* NbSiC2 (P63mc), Sc substituting for Nb, 1 in 8: DFT (PBEsol) lattice constant a 3.197 Å, lattice constant c 11.03 Å, mean distance from the doped site to its 4 nearest neighbours 2.145 Å, change in volume per atom 0.624 %
* rhombohedral TiSeTe (R3m): PBE+D3(BJ) lattice constant a 3.553 Å, lattice constant c 19.56 Å, density 5.929 g/cm³, mean distance to the nearest neighbour 2.626 Å, mean spacing of the layers 6.520 Å [lab value: TiSeTe (CdI2 type, P-3m1): density = 5.79 g/cm³ (X-ray diffraction)]
* cubic K2BiNbO6 (Fm-3m): DFT (r2SCAN) lattice constant a 8.159 Å
* trigonal Ga3AlP4 (P3m1): DFT (PBE) lattice constant a 3.882 Å, lattice constant c 12.78 Å
* InGaAl6N8 (Pm): DFT (PBEsol) lattice constant a 5.498 Å, lattice constant b 3.165 Å, lattice constant c 10.25 Å
* trigonal CdZn3O4 (P3m1), Li at the Zn position (LiZn) (site 2 of 3), 1 in every 12 substituted: DFT (PBE) lattice constant a 3.337 Å, lattice constant c 10.97 Å, mean distance from the doped site to its 4 nearest neighbours 2.026 Å, change in volume per atom -1.300 %
* TaInSe2 (P-6m2): DFT (PBEsol) lattice constant a 3.389 Å, lattice constant c 9.220 Å, density 8.215 g/cm³, mean distance to the nearest neighbour 2.664 Å, shortest distance between two atoms 2.572 Å
* kalsilite (KAlSiO4) (P63), In substituting for Si, 1 in 6: DFT (r2SCAN) lattice constant a 5.237 Å, lattice constant c 8.904 Å, mean distance from the doped site to its 4 nearest neighbours 2.011 Å, change in volume per atom 4.801 %
* tetragonal In2NSb (P-4m2), S at the N position (SN), 1 in every 8 substituted: DFT (PBEsol) lattice constant a 4.051 Å, lattice constant c 5.964 Å, mean distance from the doped site to its 4 nearest neighbours 2.742 Å, change in volume per atom 3.516 %
* orthorhombic Ge7Si (Cmm2): DFT (PBEsol) lattice constant a 7.963 Å, lattice constant b 13.13 Å, lattice constant c 6.895 Å
* SiGe (Pm), Ga substituting for Si (site 3 of 6), 1 in 12: DFT (PBE) lattice constant a 6.880 Å, lattice constant b 3.977 Å, lattice constant c 9.782 Å, mean distance from the doped site to its 4 nearest neighbours 2.435 Å, change in volume per atom 0.996 %
* trigonal Ta3Nb3V2N8 (P3m1), B at the N position (B_N) (site 7 of 8), doped with 12.5% boron: DFT (PBEsol) lattice constant a 2.885 Å, lattice constant c 23.05 Å, mean distance from the doped site to its 6 nearest neighbours 2.409 Å, change in volume per atom 2.444 %
* rhombohedral zinc silicon arsenide (ZnSiAs2) (R3m), Ga at the Zn position (GaZn), 1 in every 7 substituted: DFT (PBE) lattice constant a 4.024 Å, lattice constant c 19.41 Å, mean distance from the doped site to its 4 nearest neighbours 2.467 Å, change in volume per atom 0.566 %
* tetragonal ScZrCu2 (P4/mmm): DFT (PBEsol) lattice constant a 3.186 Å, lattice constant c 6.568 Å
* tetradymite-type Sb2SeTe2, Ti at the Sb position (TiSb), doped with 7.14% titanium: PBE+D3(BJ) lattice constant a 4.185 Å, lattice constant c 29.28 Å, mean distance from the doped site to its 6 nearest neighbours 2.735 Å, change in volume per atom -0.367 %
* NiCo2S4 (I41/amd), Ge substituting for Co, 1 in 8: DFT (PBEsol) lattice constant a 6.560 Å, lattice constant c 9.282 Å, mean distance from the doped site to its 6 nearest neighbours 2.364 Å, change in volume per atom 2.677 %
* rhombohedral PtCu4Al2 (R3m), Cd at the Cu position (CdCu) (next to 3 Al, 6 Cu and 3 Pt), doped with 6.25% cadmium: DFT (PBEsol) lattice constant a 2.708 Å, lattice constant c 44.19 Å, mean distance from the doped site to its 12 nearest neighbours 2.715 Å, change in volume per atom 2.261 %
* rhombohedral TiAlC2 (R-3m), B at the C position (BC), 1 in every 14 substituted: DFT (PBE) lattice constant a 3.090 Å, lattice constant c 14.71 Å, mean distance from the doped site to its 6 nearest neighbours 2.286 Å, change in volume per atom 1.162 %
* monoclinic TaNbW2 (P2/m), Zr at the Nb position (ZrNb), doped with 25% zirconium: DFT (PBE) lattice constant a 2.814 Å, lattice constant b 4.587 Å, lattice constant c 5.397 Å, mean distance from the doped site to its 8 nearest neighbours 2.843 Å, change in volume per atom 1.141 %
* monoclinic Bi4I3Br (Cm): PBE+D3(BJ) lattice constant a 14.59 Å, lattice constant b 4.341 Å, lattice constant c 10.41 Å
* orthorhombic Au2Ag (Immm): DFT (PBEsol) lattice constant a 2.872 Å, lattice constant b 4.088 Å, lattice constant c 8.606 Å, density 16.49 g/cm³, mean distance to the nearest neighbour 2.864 Å, shortest distance between two atoms 2.861 Å
* W2CoPtP2 (Pmn21): DFT (PBE) lattice constant a 3.963 Å, lattice constant b 5.823 Å, lattice constant c 7.049 Å, density 13.96 g/cm³, mean distance to the nearest neighbour 2.258 Å, shortest distance between two atoms 2.170 Å
* AgCu2 (P-3m1): DFT (r2SCAN) lattice constant a 2.712 Å, lattice constant c 6.415 Å, density 9.550 g/cm³, mean distance to the nearest neighbour 2.566 Å, shortest distance between two atoms 2.493 Å
* trigonal Ti3Ta3Al2C4 (P3m1), Hf at the Ti position (HfTi) (site 2 of 3), doped with 16.7% hafnium: DFT (PBE) lattice constant a 3.113 Å, lattice constant c 18.86 Å, mean distance from the doped site to its 6 nearest neighbours 2.294 Å, change in volume per atom 1.648 %
* Mg5Zn2O7 (C2/m): DFT (PBE) lattice constant a 10.01 Å, lattice constant b 3.025 Å, lattice constant c 9.064 Å, β of the conventional cell 95.68 °
* monoclinic Al8Te2Se3S3 (Cm): r2SCAN+D3(BJ) lattice constant a 16.66 Å, lattice constant b 3.763 Å, lattice constant c 12.97 Å, density 3.301 g/cm³, mean distance to the nearest neighbour 2.422 Å, β of the conventional cell 95.95 °
* trigonal Ge3Si (P3m1): DFT (PBEsol) lattice constant a 3.959 Å, lattice constant c 6.526 Å, density 4.610 g/cm³, mean distance to the nearest neighbour 2.423 Å, shortest distance between two atoms other than H 2.417 Å
* Pt2NiTe3, (100) film, about 8 Å thick (on the ordered crystal's own axes): DFT (PBEsol) lattice constant a 3.934 Å, lattice constant b 7.887 Å, mean distance to the nearest neighbour 2.508 Å, height between the outermost atoms 6.022 Å
* Sn3GeSi2N8 (C2), Al substituting for Si, 1 in 4: DFT (PBE) lattice constant a 9.945 Å, lattice constant b 7.181 Å, lattice constant c 6.942 Å, mean distance from the doped site to its 4 nearest neighbours 1.875 Å, change in volume per atom 1.790 %
* rhombohedral MoSiC2 (R3m), Ta at the Mo position (TaMo), doped with 14.3% tantalum: DFT (PBE) lattice constant a 3.131 Å, lattice constant c 16.72 Å, mean distance from the doped site to its 4 nearest neighbours 2.119 Å, change in volume per atom 0.764 %
* trigonal CdAl2HfO6 (P-3m1), Zn at the Cd position (ZnCd), 1 in every 4 substituted: DFT (PBE) lattice constant a 3.385 Å, lattice constant c 11.39 Å, mean distance from the doped site to its 6 nearest neighbours 2.196 Å, change in volume per atom -1.661 %
* hexagonal CaCuP (P63/mmc): DFT (r2SCAN) lattice constant a 4.013 Å, lattice constant c 7.904 Å [lab value: a = 4.055 Å (X-ray diffraction)]